DFT results

| compound | symmetry | system | theory | cell volume per atom [Å3/atom] | experiment |
|---|---|---|---|---|---|
| Ni2In-type calcium difluoride | No. 194 | - | r²SCAN | 12.0 | CaF2 (Fm-3m): volume 13.50 Å³/atom (100 K, diffraction) |
| hexagonal iron monoselenide | - | - | r2SCAN+rVV10 | 17.6 | volume 17.06 Å³/atom (diffraction) |
| monoclinic CoSbO₆P | No. 14 | - | r2SCAN+U+rVV10 | 11.1 | - |
| BaNdAgTe3 | Cmcm | - | r2SCAN+rVV10 | 33.2 | - |
| YTi3O6 | Ia-3 | - | r2SCAN+U | 11.9 | - |
| orthorhombic W₂HfO₆ | No. 60 | - | r²SCAN | 11.5 | - |
| monoclinic Li₃Te₂ | No. 5 | - | r²SCAN | 24.7 | - |
| NbCuAu3As3 | Cm | - | r2SCAN+rVV10 | 17.8 | - |
| tetragonal CuCaN | No. 131 | - | r²SCAN | 15.1 | - |
| orthorhombic Ga₂InLaO₆ | No. 26 | - | r²SCAN | 11.3 | - |
| orthorhombic V₂Cs₂As₂S | No. 65 | - | r2SCAN+rVV10 | 26.9 | - |
| AlPO4 | I-42m | - | r²SCAN | 12.3 | AlPO4 (P3221): volume 12.88 Å³/atom (298 K, diffraction) |
| monoclinic Tc₂MoB₂ | No. 12 | - | GGA-PBEsol | 10.8 | - |
| Zn3InN3 | P42/nmc | no spin | r²SCAN | 12.8 | - |
| rhombohedral lithium osmate (LiOsO₃) | No. 148 | - | r²SCAN | 10.8 | - |
| triclinic Mo₂SnBa₂N₄ | No. 2 | - | r²SCAN | 20.5 | - |
| triclinic copper dithiocyanate (Cu(SCN)₂) | No. 2 | - | rev-vdW-DF2 | 17.0 | volume 17.25 Å³/atom (300 K, diffraction) |
| hexagonal Be₂WC₂ | No. 194 | - | r²SCAN | 8.1 | - |
| trigonal IrCo₃Mn₂ | No. 156 | - | r²SCAN | 12.5 | - |
| cubic Zn₄Ge₅As₆Po | No. 216 | - | r²SCAN | 23.7 | - |
| monoclinic Be₂Cu₂GeO₅ | No. 13 | - | r²SCAN | 10.6 | - |
| orthorhombic Zn₃Fe₃C | No. 57 | - | GGA-PBEsol | 10.8 | - |
| rhombohedral Mn₇W₃Nb₃ | No. 160 | - | r²SCAN | 14.5 | - |
| Mn2Sc2S5 | Cm | - | r2SCAN+rVV10 | 21.0 | - |
| tetragonal Cu₄Co₃ | No. 139 | - | r²SCAN | 11.2 | - |
| triclinic BaHg₂As₂O₈ | No. 2 | - | r²SCAN | 14.3 | - |
| orthorhombic MnNb₃P₄ | No. 38 | - | r2SCAN+rVV10 | 16.0 | - |
| Co2In2Si3 | P63/mmc | - | r²SCAN | 15.1 | - |
| orthorhombic trizinc dinitride (Zn₃N₂) | No. 51 | non-spin-polarized | r²SCAN | 11.6 | - |
| orthorhombic Nb₇C₂ | No. 31 | - | r²SCAN | 15.4 | - |
| Y2TiSnO6 | P21/m | - | r2SCAN+rVV10 | 14.1 | - |
| tetragonal silicon(IV) sulfide (SiS₂) | No. 137 | - | vdW-DF-cx | 20.6 | SiS2 (I-42d): volume 21.34 Å³/atom (diffraction) |